Computed values

Bi2CsBr7 in #2, Pb incorporated on the Bi sublattice (Pb(Bi)) (site 2 of 2), 1 out of 8 by HSE → lattice constant a 7.859 Å, lattice constant b 9.930 Å, lattice constant c 10.75 Å, mean distance from the doped site to its 6 nearest neighbours 2.889 Å, change in volume per atom -0.203 %
In8PAs3Sb4 in #25, Cd incorporated on the In sublattice (Cd(In)) (site 5 of 8), doped with 12.5% cadmium by r²SCAN → lattice constant a 4.457 Å, lattice constant b 4.461 Å, change in volume per atom -0.429 %
CoMn3 in #194 by r²SCAN → lattice constant a 4.919 Å, lattice constant c 3.905 Å, density 9.080 g/cm³, mean distance to the nearest neighbour 2.402 Å, shortest distance between two atoms 2.390 Å
CsCl-type RuSi in Pm-3m, Pt substituting for Si, 1 in 16 by r²SCAN → lattice constant a 2.927 Å, mean distance from the doped site to its 8 nearest neighbours 2.605 Å, change in volume per atom 1.412 %
Sn5Ge5Si6 in P3m1 by r²SCAN → lattice constant a 4.120 Å, lattice constant c 27.51 Å
chalcopyrite AgGaS2 in I-42d by r²SCAN → lattice constant a 5.752 Å, lattice constant c 10.40 Å [observed: a = 5.743, c = 10.26 Å (diffraction)]
Ir3MgSr2Sb4 in #21, Pd incorporated on the Ir sublattice (Pd(Ir)) (4-fold site), 1 out of 9 by r²SCAN → lattice constant a 6.507 Å, lattice constant b 6.531 Å, lattice constant c 10.98 Å, mean distance from the doped site to its 4 nearest neighbours 2.891 Å, change in volume per atom 0.913 %
TaGaOCl4, sheet by HSE → lattice constant a 3.898 Å, lattice constant b 7.209 Å, height between the outermost atoms 3.335 Å
TiWZr2Te8 in #12 by rVV10 → lattice constant a 13.49 Å, lattice constant b 7.725 Å, lattice constant c 6.665 Å, density 6.862 g/cm³, mean distance to the nearest neighbour 2.832 Å, β of the conventional cell 90.26 °
Zr2TiNbN4 in P4mm by r²SCAN → lattice constant a 3.162 Å, lattice constant c 8.937 Å, density 7.048 g/cm³, mean distance to the nearest neighbour 2.163 Å, shortest distance between two atoms 2.086 Å
ordered V3Sn0.5Ge0.5 in #200, Zn incorporated on the Ge sublattice (Zn(Ge)), 1 out of 4 by r²SCAN → lattice constant a 4.842 Å, mean distance from the doped site to its 12 nearest neighbours 2.721 Å, change in volume per atom 0.227 %
Mg4AgGa5 in P4/mmm by r²SCAN → lattice constant a 3.012 Å, lattice constant c 19.89 Å, density 5.095 g/cm³, mean distance to the nearest neighbour 2.902 Å, shortest distance between two atoms 2.852 Å
SrO2 in Immm by HSE → lattice constant a 4.201 Å, lattice constant b 4.444 Å, lattice constant c 4.893 Å, density 4.349 g/cm³, mean distance to the nearest neighbour 1.832 Å, shortest distance between two atoms 1.471 Å [observed: SrO2 (I4/mmm): density 4.78 g/cm³]
polar orthorhombic zirconium oxide by r²SCAN → lattice constant a 5.288 Å, lattice constant b 5.076 Å, lattice constant c 5.099 Å [observed: a = 5.26, b = 5.068, c = 5.077 Å (diffraction, on the paper's own axes)]
ordered InP0.625Sb0.375 in #8 by r²SCAN → lattice constant a 28.57 Å, lattice constant b 4.346 Å, lattice constant c 7.525 Å
U4Te3O4 in #139 by GGA-PBEsol → lattice constant a 3.927 Å, lattice constant c 26.94 Å [observed: a = 4.01, c = 27.54 Å (single crystal, single-crystal X-ray diffraction)]
GaCuPt2 in #123, Au incorporated on the Pt sublattice (Au(Pt)), doped with 12.5% gold by r²SCAN → lattice constant a 3.966 Å, lattice constant c 3.594 Å, mean distance from the doped site to its 12 nearest neighbours 2.742 Å, change in volume per atom 1.227 %
LaRhAsF in P4/nmm by r²SCAN → lattice constant a 4.034 Å, lattice constant c 8.740 Å, density 7.841 g/cm³, mean distance to the nearest neighbour 2.535 Å, shortest distance between two atoms 2.481 Å
Zr4Au3In in P4/mmm by r²SCAN → lattice constant a 4.376 Å, lattice constant c 8.369 Å
CuNb2, (101)-oriented film, ~8 Å thick by GGA-PBEsol → lattice constant a 5.033 Å, lattice constant b 5.033 Å, mean distance to the nearest neighbour 2.553 Å, height between the outermost atoms 5.995 Å
Mn4NbZr in #216, Ti incorporated on the Nb sublattice (Ti(Nb)), 1 out of 4 by GGA-PBEsol → lattice constant a 6.826 Å, mean distance from the doped site to its 16 nearest neighbours 2.851 Å, change in volume per atom -0.463 %
SnLaMg in #194 by GGA-PBEsol → lattice constant a 4.860 Å, lattice constant c 16.00 Å
Zn3NiPt2La3 in #189 by r²SCAN → lattice constant a 7.433 Å, lattice constant c 3.991 Å
Au2Ta3 in #139 by r²SCAN → lattice constant a 3.380 Å, lattice constant c 15.37 Å, density 17.73 g/cm³, mean distance to the nearest neighbour 2.828 Å, shortest distance between two atoms 2.821 Å
NiVSi in #156 by r²SCAN → lattice constant a 3.799 Å, lattice constant c 9.742 Å
B2PSb in #160, Se incorporated on the Sb sublattice (Se(Sb)), 1 out of 7 by r²SCAN → lattice constant a 3.430 Å, lattice constant c 17.20 Å, mean distance from the doped site to its 4 nearest neighbours 2.174 Å, change in volume per atom -1.548 %
ZnSr2S3 in #62 by r²SCAN → lattice constant a 8.482 Å, lattice constant b 4.073 Å, lattice constant c 16.43 Å [observed: a = 8.458, b = 4.069, c = 16.401 Å (powder, on the paper's own axes)]
scheelite-type barium molybdate, Pd incorporated on the Mo sublattice (Pd(Mo)), 1 out of 4 by HSE → lattice constant a 5.610 Å, lattice constant c 12.87 Å, mean distance from the doped site to its 4 nearest neighbours 1.792 Å, change in volume per atom 0.096 %
alpha-nickel molybdate, Re incorporated on the Mo sublattice (Re(Mo)) (site 2 of 2), 1 out of 4 by r²SCAN → lattice constant a 9.510 Å, lattice constant b 8.729 Å, lattice constant c 7.689 Å, mean distance from the doped site to its 4 nearest neighbours 1.824 Å, change in volume per atom -0.141 %
Ti2Ir6B in P4/mmm by r²SCAN → lattice constant a 3.996 Å, lattice constant c 7.787 Å
SnNiRh2 in #225 by r²SCAN → lattice constant a 6.140 Å [observed: a = 6.136 Å (L2_1 Heusler, 293 K)]
SrGeN2 in P21/c by HSE → lattice constant a 5.978 Å, lattice constant b 7.758 Å, lattice constant c 5.619 Å, density 5.147 g/cm³, mean distance to the nearest neighbour 2.015 Å, β of the conventional cell 111.2 °